Crystal  Symmetry  Case  Functional  Result  experimental value
Al5GaP5As  Pmm2  -  SCAN+rVV10  theoretical smallest valence-to-conduction band gap at the same k-point 1.784 eV  -
skippenite (Bi2Se2Te)  -  +2.4% uniaxial strain along [0001]  HSE06+D3  theoretical smallest valence-to-conduction band gap at the same k-point 1.515 eV; median photon energy hν for optical transitions 3.061 eV; E_strain 1.186 meV per atom; uniaxial normal stress (compression negative) 0.471 GPa  unstrained Bi2Se2Te (alloy, R-3m): band gap = 0.25 eV (ARPES at 10-80 K)
In5BiS9  Cm  -  HSE06+D3(BJ)  theoretical smallest valence-to-conduction band gap at the same k-point 2.583 eV  -
β-InSe  -  -  GLLB-SC  theoretical smallest valence-to-conduction band gap at the same k-point 1.183 eV  band gap = 1.34 eV (as the energy of the lowest free exciton, at 17 K, by optical absorption, on a single crystal)
LiAuH2S2  Pm  at 9 GPa  HSE06 hybrid DFT  theoretical smallest valence-to-conduction band gap at the same k-point 1.989 eV  -
Be4Zn2Se5Te  P3m1  -  TASK  theoretical smallest valence-to-conduction band gap at the same k-point 3.218 eV  -
zinc-blende BeS  F-43m  -  HSE06 hybrid DFT  theoretical smallest valence-to-conduction band gap at the same k-point 6.836 eV; hole effective mass m_h* harmonically averaged over directions 0.442 mₑ  -
ZnAl2O4 spinel  -  +3% shear strain between [001] and [110]  MN12-SX  theoretical smallest valence-to-conduction band gap at the same k-point 5.847 eV  -
Cs2SnF2Br4  C2/m  -  HSE06 hybrid DFT  theoretical smallest valence-to-conduction band gap at the same k-point 3.764 eV  -
TiSnPtS6  P3m1  +1.6% biaxial strain in the (0001) plane  HSE06 hybrid DFT  theoretical smallest valence-to-conduction band gap at the same k-point 1.037 eV  -
SrPbSnO4  Cmcm  -  GW (G0W0 from r²SCAN)  theoretical smallest valence-to-conduction band gap at the same k-point 4.159 eV  -
AgBiSiSe4  I-4  -  PBE0  theoretical smallest valence-to-conduction band gap at the same k-point 2.601 eV  -
Ag3SO4F  P-43m  -1.2% biaxial strain in the (001) plane  DD-RSH-CAM  theoretical smallest valence-to-conduction band gap at the same k-point 5.730 eV  -
Ca4SnTe5  I4/mmm  -  HSE06 hybrid DFT  theoretical smallest valence-to-conduction band gap at the same k-point 0.995 eV  -
Mg2LuSbO6  C2/m  -  HSE06 hybrid DFT  theoretical smallest valence-to-conduction band gap at the same k-point 4.305 eV; median photon energy hν for optical transitions 11.24 eV  -
C8H12P4  P-1  -  HSE06+D3(BJ)  theoretical smallest valence-to-conduction band gap at the same k-point 3.011 eV  -
Rb2TiBrCl5  I4mm  -  DFT-LDA  theoretical smallest valence-to-conduction band gap at the same k-point 1.834 eV  -
AgAuAl2S4  P2221  -  r2SCAN meta-GGA  theoretical smallest valence-to-conduction band gap at the same k-point 1.770 eV  -
Hf2N2O  C2/m  +2% biaxial strain in the (001) plane  MS2  theoretical smallest valence-to-conduction band gap at the same k-point 2.457 eV  -
Mg2Hg6S5Se3  P3m1  -2.4% biaxial strain in the (11-20) plane  HSE06 hybrid DFT  theoretical smallest valence-to-conduction band gap at the same k-point 0.349 eV  -
C7H8N4Te  P21  -  LAK  theoretical smallest valence-to-conduction band gap at the same k-point 1.908 eV  -
C14H12Br4  P-1  at 1.5 GPa  DFT-LDA  theoretical smallest valence-to-conduction band gap at the same k-point 2.541 eV  -
CH4N2O  Pnma  -  mBJ  theoretical smallest valence-to-conduction band gap at the same k-point 7.348 eV  -
C16H4Br4N4  P-1  +3.6% biaxial strain in the (100) plane, other dimensions held  rVV10  theoretical smallest valence-to-conduction band gap at the same k-point 1.583 eV  -
MgCN2  R-3m  -  vdW-DF-cx  theoretical smallest valence-to-conduction band gap at the same k-point 4.667 eV  -
Sr2Sc2O5  P4/mmm  -1.5% biaxial strain in the (100) plane  HSE06 hybrid DFT  theoretical smallest valence-to-conduction band gap at the same k-point 3.558 eV; E_strain 2.191 meV per atom; mean biaxial stress (tension positive) -1.813 GPa  -
Cs2GeCl5Br  I4mm  +3% uniaxial strain along [001]  HSE06 hybrid DFT  theoretical smallest valence-to-conduction band gap at the same k-point 3.339 eV; hole effective mass m_h* harmonically averaged over directions 1.821 mₑ; E_strain 0.747 meV per atom; uniaxial normal stress (compression negative) 0.284 GPa  -
CuC2N3  Cmcm  -  r²SCAN+D3(BJ)  theoretical smallest valence-to-conduction band gap at the same k-point 2.429 eV  -
eitelite Na2MgC2O6  -  -  rSCAN  theoretical smallest valence-to-conduction band gap at the same k-point 5.314 eV  -
Mg3Sn2ZnO6  P4mm  at 4.5 GPa  DD-r²SCANH  theoretical smallest valence-to-conduction band gap at the same k-point 3.012 eV  -
SnBi4S7  P-3m1  -  M06-HF  theoretical smallest valence-to-conduction band gap at the same k-point 5.003 eV  -
BiSb3S2Se2Te2  Pm  -2.4% uniaxial strain along [100]  HSE06+D3  theoretical smallest valence-to-conduction band gap at the same k-point 0.686 eV; E_strain 3.327 meV per atom; uniaxial normal stress (compression negative) -1.530 GPa  -